Calculated properties

compound  space group  method  mean atomic volume [Å3/atom]  experiment
F3Na3O3W  R3, rhombohedral  PET-MAD-S 1.6 (machine-learned potential)  13.2  -
Sc2Te3  R-3c, rhombohedral  DFT-HSE06  30.4  Sc2Te3 (Fddd): volume = 29.41 Å³/atom (298 K, diffraction)
GeTaV  P-62m, hexagonal  MACE-MPA-0 (machine-learned potential)  15.2  -
FO3SeY  P2_1/m, monoclinic  DFT-HSE06  16.8  -
Bi2O6U  P-3m1, trigonal  PBEsol+U  13.8  -
LaLuO3  P6_3/mmc, hexagonal  DFT-PBEsol  15.8  -
In2AlNP2  Imm2  DFT-r2SCAN  19.8  -
Mg2NiY  Cmcm, orthorhombic  SevenNet-l3i5 (machine-learned potential)  20.6  -